Computed values

formula	space group	system	measured	method	remark	result
Co3S4	Fd-3m	-	-	HSE06+D3	in its own antiferromagnetic order	net magnetization 0.0 μB/atom
Cu2CdSiS4	Pmn21	-	band gap 2.45 eV (orthorhombic)	PBE	-	calculated minimum direct energy gap 0.95 eV
Sc₅Ge₃	P6₃/mcm, No. 193	-	-	revPBE+D3	-	formation energy from the elements -0.9 eV/atom
RbCuZrS₃	Cmcm, No. 63	-	-	r²SCAN+D4	-	formation energy from the elements -1.5 eV/atom
CaBi₂	Cmcm, No. 63	-	-	PBE+D3	-	formation energy from the elements -0.6 eV/atom
MgTe2O5	Pbcn	-	-	PBEsol	of the electrons alone, at long wavelengths	refractive index (RI) 2.17; birefringence 0.189
Mn₂SiO₄	Pnma, No. 62	-	shear modulus 54.6 GPa (olivine, single crystal, 298 K, Hill average of single-crystal constants, resonance), Poisson's ratio 0.314 (olivine, single crystal, 298 K, Hill average of single-crystal constants, resonance)	HSEsol	-	polycrystalline shear modulus G 54.3 GPa; effective isotropic Young modulus Y 144 GPa; isotropic Poisson's ratio 0.323; C11 172 GPa; C12 96.9 GPa; C13 91.3 GPa
2D layered perovskite Cs₃Sb₂I₉	-	-	volume 45.73 Å³/atom (diffraction)	HSEsol	-	atomic volume 45 Å3/atom
hcp Zn	P63/mmc	-	bulk modulus 58 GPa	r²SCAN+D4, Reuss's bound, as under hydrostatic pressure	-	bulk modulus B 74 GPa
CsCl-type YAg	-	-	a = 3.62 Å (CsCl type, 298 K)	revTPSS	-	lattice constant a 3.602 Å
alpha-WB	-	-	-	revPBE	-	C33 554 GPa; C44 220 GPa; C66 245 GPa
LuSi	Cmcm, No. 63	-	-	r²SCAN+D4	-	atomic volume 20 Å3/atom
BaZnOS	Cmcm, No. 63	r2SCAN-optimized structure	band gap 3.9 eV (powder, diffuse reflectance)	QSGW with the vertex	-	calculated energy gap 4.4 eV
CsBi₃Se₅	Pnma, No. 62	-	-	PBE0	-	formation energy from the elements -0.6 eV/atom
Rb₂Zn₃(SeO₃)₄	P2₁/c, No. 14	-	-	r²SCAN+rVV10	-	calculated minimum direct energy gap 4.56 eV
full-Heusler Pd₂TiSn	-	r2SCAN-optimized structure	-	RPA	from hcp Ti and white Sn	formation energy from the elements -0.7 eV/atom
LaAl	Cmcm, No. 63	-	-	PET-OMat (a learned potential that was trained on PBE), at its own relaxed structure and not DFT's	-	formation energy from the elements -0.4 eV/atom
trigonal Mg₃Bi₂	-	-	-	PBE+D3	-	atomic volume 27 Å3/atom
Zr₂Co	I4/mcm, No. 140	-	-	optB88-vdW	-	net magnetization 0.0 μB/atom
cubic NbN	-	-	bulk modulus 319 GPa (on a polycrystal)	AM05	-	bulk modulus B 338 GPa
rock-salt VN	Fm3̄m, No. 225	-	volume 8.82 Å³/atom (293 K, diffraction)	r2SCAN	-	atomic volume 9 Å3/atom
Sb₂O₅	C2/c, No. 15	-	formation enthalpy -230 kcal/mol, or -1.425 eV/atom (291 K)	MS2	-	formation energy from the elements -1.3 eV/atom
K2Si2O5	Cc	-	-	r2SCAN	-	lattice constant a 16.424 Å; b-axis lattice constant 11.256 Å; unit-cell edge length c 9.951 Å; unit-cell angle β 116.15 deg
berthierite (FeSb₂S₄)	-	-	volume 21.65 Å³/atom (diffraction)	AM05	-	atomic volume 19 Å3/atom